DFT results

According to DFT-PBE, GaIn3N4 [P-43m] has a density of 6.538 g/cm³, a mean distance to the nearest neighbour of 2.068 Å, a lattice constant a of 4.925 Å and a mean distance from the In site to its 4 nearest neighbours of 2.180 Å.
Measurements on Mg (P63/mmc) find a density of 1.74 g/cm³ (hex) and a = 3.21 Å (hex). According to DFT-PBEsol, hcp Mg [P63/mmc] has a density of 1.795 g/cm³, a mean distance to the nearest neighbour of 3.145 Å, a lattice constant a of 3.192 Å, a lattice constant c of 5.098 Å and a mean distance from the Mg site to its 12 nearest neighbours of 3.168 Å.
According to DFT-PBEsol, BaLaCd10 [Pmmm] has a density of 7.776 g/cm³, a mean distance to the nearest neighbour of 3.004 Å, a lattice constant a of 4.934 Å, a lattice constant b of 7.062 Å, a lattice constant c of 8.583 Å and a mean distance from the Cd site to its first shell of neighbours of 3.211 Å.
As measured, HfC (face-centred cubic, Fm-3m) has a density of 12.7 g/cm³ (theoretical density). According to DFT-PBEsol, zinc-blende hafnium monocarbide has a density of 10.02 g/cm³, a mean distance to the nearest neighbour of 2.173 Å, a lattice constant a of 5.017 Å and a mean distance from the Hf site to its 4 nearest neighbours of 2.173 Å.
According to DFT (LDA), Hf3SnO8 [Pmm2] has a density of 10.09 g/cm³, a mean distance to the nearest neighbour of 2.030 Å, a lattice constant a of 3.514 Å, a lattice constant b of 7.109 Å, a lattice constant c of 5.153 Å and a mean distance from the Sn site to its 4 nearest neighbours of 2.032 Å.
According to DFT-r2SCAN, Al2BiAs [P-4m2] has a density of 5.168 g/cm³, a mean distance to the nearest neighbour of 2.562 Å, a lattice constant a of 4.242 Å, a lattice constant c of 6.033 Å and a mean distance from the Bi site to its 4 nearest neighbours of 2.693 Å.
At the DFT-PBEsol level, Sr2AlBiO6 [Fm-3m] shows a density of 6.711 g/cm³, a mean distance to the nearest neighbour of 2.101 Å, a lattice constant a of 7.947 Å and a mean distance from the Al site to its 6 nearest neighbours of 1.903 Å.
At the DFT-PBEsol level, SrFePbBi [I4/mmm] (remark: not the ground state) shows a density of 8.566 g/cm³, a mean distance to the nearest neighbour of 2.967 Å, a lattice constant a of 4.432 Å, a lattice constant c of 22.09 Å and a mean distance from the Fe site to its 4 nearest neighbours of 2.695 Å.
According to DFT-r2SCAN, BeZn2S2Se [P3m1] has a density of 4.147 g/cm³, a mean distance to the nearest neighbour of 2.242 Å, a lattice constant a of 3.758 Å, a lattice constant c of 9.258 Å and a mean distance from the Zn site to its 4 nearest neighbours of 2.357 Å.
When PbTiO3 (P4mm) is measured, the density is 7.97 g/cm³ (tetragonal perovskite) and a = 3.9 Å (tetragonal perovskite, ceramic, 300 K, powder XRD). At the DFT-PBEsol level, tetragonal PTO shows a density of 7.997 g/cm³, a mean distance to the nearest neighbour of 1.999 Å, a lattice constant a of 3.875 Å, a lattice constant c of 4.190 Å and a mean distance from the Pb site to its 12 nearest neighbours of 2.843 Å.
At the PBE+D3(BJ) level, ordered WS1.25Se0.75 [Cm] (Cm order with 45% unlike pairs) shows a density of 8.525 g/cm³, a mean distance to the nearest neighbour of 2.438 Å, a lattice constant a of 25.46 Å, a lattice constant b of 3.201 Å, a lattice constant c of 5.538 Å and a β of the conventional cell of 102.2 °.
In experiments on ZnSe (P63mc), the density is 5.26 g/cm³ (wurtzite, 300 K) and a = 4.003, c = 6.54 Å (single crystal). According to DFT-PBE, wurtzite zinc(II) selenide has a density of 5.099 g/cm³, a mean distance to the nearest neighbour of 2.479 Å, a lattice constant a of 4.043 Å, a lattice constant c of 6.640 Å and a mean distance from the Se site to its 4 nearest neighbours of 2.481 Å.
According to DFT-r2SCAN, Rb5Cd2As3 [I4/mmm] has a density of 4.395 g/cm³, a mean distance to the nearest neighbour of 3.278 Å, a lattice constant a of 5.157 Å, a lattice constant c of 24.92 Å and a mean distance from the Rb site to its first shell of neighbours of 3.622 Å.
At the DFT-PBE level, TeMoO6 [Cmmm] shows a density of 4.412 g/cm³, a mean distance to the nearest neighbour of 1.908 Å, a lattice constant a of 7.374 Å, a lattice constant b of 12.80 Å, a lattice constant c of 7.644 Å and a mean distance from the Te site to its 6 nearest neighbours of 1.933 Å.
At the DFT-PBEsol level, LiNbCl3 [P63/mmc] shows a density of 2.502 g/cm³, a mean distance to the nearest neighbour of 2.344 Å, a lattice constant a of 7.741 Å, a lattice constant c of 5.274 Å and a mean distance from the Cl site to its first shell of neighbours of 2.294 Å.
According to DFT-PBEsol, PbSnCdSe3 [I4mm] has a density of 7.210 g/cm³, a mean distance to the nearest neighbour of 2.798 Å, a lattice constant a of 4.209 Å, a lattice constant c of 17.56 Å and a mean distance from the Se site to its 6 nearest neighbours of 2.961 Å.
At the DFT-PBE level, RuNiGeSi [P21/m] shows a density of 7.855 g/cm³, a mean distance to the nearest neighbour of 2.388 Å, a lattice constant a of 5.599 Å, a lattice constant b of 3.096 Å, a lattice constant c of 6.355 Å and a β of the conventional cell of 90.87 °.
According to rev-vdW-DF2, ScAl2BN4 [P3m1] has a density of 4.052 g/cm³, a mean distance to the nearest neighbour of 2.004 Å, a lattice constant a of 2.849 Å, a lattice constant c of 9.664 Å and a mean distance from the Sc site to its 3 nearest neighbours of 2.178 Å.
According to PBE+D3(BJ), MgPbF6 [P4/mmm] has a density of 3.920 g/cm³, a mean distance to the nearest neighbour of 2.081 Å, a lattice constant a of 4.218 Å, a lattice constant c of 8.225 Å and a mean distance from the Mg site to its 6 nearest neighbours of 2.089 Å.
At the DFT-PBE level, HfZr2VN4 [Pmm2] (spins alternating (010) planes) shows a density of 8.537 g/cm³ and a mean distance to the nearest neighbour of 2.215 Å.
According to DFT-PBE, TaRuCoIn [P4mm] has a density of 12.02 g/cm³, a mean distance to the nearest neighbour of 2.676 Å, a lattice constant a of 3.162 Å, a lattice constant c of 6.296 Å and a mean distance from the In site to its 14 nearest neighbours of 2.967 Å.
According to DFT-PBE, MgHf2O5 [Cmcm] has a density of 7.047 g/cm³, a mean distance to the nearest neighbour of 2.031 Å, a lattice constant a of 3.987 Å, a lattice constant b of 10.38 Å, a lattice constant c of 10.50 Å and a mean distance from the Hf site to its 6 nearest neighbours of 2.106 Å.
Experiment gives MnAs (P63/mmc) a density of 6.17 g/cm³ (powder, 293 K) and a = 3.71, c = 5.691 Å (NiAs type, 293 K). At the DFT-PBEsol level, manganese arsenide [P63/mmc] (started as P63/mmc) shows a density of 7.241 g/cm³, a mean distance to the nearest neighbour of 2.465 Å, a lattice constant a of 3.588 Å, a lattice constant c of 5.342 Å and a shortest distance from Mn to another atom of 2.465 Å.
According to DFT-PBE, Li2Mg3As2Te [P4/mmm] has a density of 3.667 g/cm³, a mean distance to the nearest neighbour of 2.796 Å, a lattice constant a of 4.009 Å, a lattice constant c of 10.26 Å and a mean distance from the Te site to its 6 nearest neighbours of 2.823 Å.